{"compound": "Ta3W", "space_group": "P2/m", "method": "revTPSS", "density of states within about 0.2 eV of the Fermi level [states/eV per atom]": 0.998, "mean Fermi velocity [10⁵ m/s]": 4.871}
{"compound": "Sr2AuZn", "space_group": "R3m", "method": "r²SCAN+SOC", "density of states within about 0.2 eV of the Fermi level [states/eV per atom]": 0.711, "mean Fermi velocity [10⁵ m/s]": 4.887}
{"compound": "TiNbMg", "space_group": "Imm2", "method": "LDA", "density of states within about 0.2 eV of the Fermi level [states/eV per atom]": 0.687, "mean Fermi velocity [10⁵ m/s]": 3.521}
{"compound": "TaCo2", "space_group": "Cmmm", "method": "HSE12", "density of states within about 0.2 eV of the Fermi level [states/eV per atom]": 0.230}
{"compound": "LaIrPt", "space_group": "P-6m2", "method": "rSCAN", "density of states within about 0.2 eV of the Fermi level [states/eV per atom]": 0.371, "mean Fermi velocity [10⁵ m/s]": 2.176}
{"compound": "ScCuAl2", "space_group": "P4/mmm", "method": "r²SCAN", "density of states within about 0.2 eV of the Fermi level [states/eV per atom]": 0.480, "mean Fermi velocity [10⁵ m/s]": 5.984}
{"compound": "Sn2Ge4SiC", "space_group": "Fmm2", "system": "+2.4% uniaxial strain along [001], other dimensions held", "method": "AM05", "density of states within about 0.2 eV of the Fermi level [states/eV per atom]": 0.061, "energy relative to the unstrained cell [meV/atom]": 4.589, "uniaxial stress, positive in tension [GPa]": 2.755}
{"compound": "Ca2BiSb2", "space_group": "Immm", "method": "BEEF-vdW", "density of states within about 0.2 eV of the Fermi level [states/eV per atom]": 0.443}
{"compound": "HfHgTe2", "space_group": "R-3m", "method": "r²SCAN", "density of states within about 0.2 eV of the Fermi level [states/eV per atom]": 0.126}
{"compound": "Pt5InGe", "space_group": "P4/mmm", "method": "TM", "density of states within about 0.2 eV of the Fermi level [states/eV per atom]": 0.454}
{"compound": "NiCuIn", "space_group": "Amm2", "method": "rVV10", "density of states within about 0.2 eV of the Fermi level [states/eV per atom]": 0.453}
{"compound": "Sc6Sn2C", "space_group": "Fm-3m", "system": "on the lattice of Sc6Sn2O", "method": "HSEsol", "density of states within about 0.2 eV of the Fermi level [states/eV per atom]": 0.802}
{"compound": "CaLaNi2Si4", "space_group": "Amm2", "system": "+1% biaxial strain in the (100) plane", "method": "TM", "density of states within about 0.2 eV of the Fermi level [states/eV per atom]": 0.426}
{"compound": "Nb2C", "space_group": "P-3m1", "method": "r²SCAN", "density of states within about 0.2 eV of the Fermi level [states/eV per atom]": 0.331, "mean Fermi velocity [10⁵ m/s]": 3.375, "Drude plasma energy (mean over directions) [eV]": 3.108, "Drude plasma energy (in the basal plane) [eV]": 3.012, "resistivity times mean free path, ρλ (mean over directions) [10⁻¹⁶ Ω m²]": 25.42, "resistivity times mean free path, ρλ (in the basal plane) [10⁻¹⁶ Ω m²]": 26.94}
{"compound": "β-ErH2", "space_group": "Fm-3m", "system": "+2% biaxial strain in the (110) plane", "measured": "unstrained ErH2 (Fm-3m): ordered moment 2.75 μB (powder, for Er, 166Er Mössbauer hyperfine field)", "method": "GGA-PBEsol", "density of states within about 0.2 eV of the Fermi level [states/eV per atom]": 1.949, "mean Fermi velocity [10⁵ m/s]": 0.699, "spin polarisation near the Fermi level [%]": -87.99, "largest spin moment on one atom [μB]": 2.509, "energy relative to the unstrained cell [meV/atom]": -15.82, "mean in-plane stress, positive in tension [GPa]": 2.698}
{"compound": "Ti3Te", "space_group": "Pm-3n", "method": "HSE12s", "density of states within about 0.2 eV of the Fermi level [states/eV per atom]": 1.272}
{"compound": "LaTaAs", "space_group": "P4/nmm", "system": "on the lattice of LaZrAs", "method": "GGA-PBEsol", "density of states within about 0.2 eV of the Fermi level [states/eV per atom]": 1.062, "Drude plasma energy (mean over directions) [eV]": 3.490, "Drude plasma energy (in the basal plane) [eV]": 3.800, "Drude plasma energy (along c) [eV]": 2.767, "resistivity times mean free path, ρλ (mean over directions) [10⁻¹⁶ Ω m²]": 13.31, "resistivity times mean free path, ρλ (in the basal plane) [10⁻¹⁶ Ω m²]": 11.16}
{"compound": "NiGa2Se4", "space_group": "I-4", "method": "PBEsol+SOC", "density of states within about 0.2 eV of the Fermi level [states/eV per atom]": 0.706, "largest spin moment on one atom [μB]": 0.798, "largest orbital moment on one atom, in size [μB]": 0.095}
{"compound": "CaCdGa3", "space_group": "I-4m2", "method": "HSE12", "density of states within about 0.2 eV of the Fermi level [states/eV per atom]": 0.164}
{"compound": "YRh4CuGa2", "space_group": "P4/mmm", "method": "MS0", "density of states within about 0.2 eV of the Fermi level [states/eV per atom]": 0.418}
{"compound": "Mo2W5", "space_group": "R-3m", "method": "r²SCAN+SOC", "density of states within about 0.2 eV of the Fermi level [states/eV per atom]": 0.421}
{"compound": "MgHf4InC2", "space_group": "P-6m2", "method": "r²SCAN", "density of states within about 0.2 eV of the Fermi level [states/eV per atom]": 0.425}
{"compound": "Mg2Y3Al", "space_group": "P-3m1", "method": "r²SCAN", "density of states within about 0.2 eV of the Fermi level [states/eV per atom]": 0.870, "Drude plasma energy (mean over directions) [eV]": 3.162, "Drude plasma energy (in the basal plane) [eV]": 3.186, "Drude plasma energy (along c) [eV]": 3.111, "resistivity times mean free path, ρλ (mean over directions) [10⁻¹⁶ Ω m²]": 18.65, "resistivity times mean free path, ρλ (in the basal plane) [10⁻¹⁶ Ω m²]": 18.80}
{"compound": "Ca2Sn2SiP", "space_group": "P4mm", "system": "on the lattice of Ca2Sn2AsP", "method": "mBEEF", "density of states within about 0.2 eV of the Fermi level [states/eV per atom]": 0.361}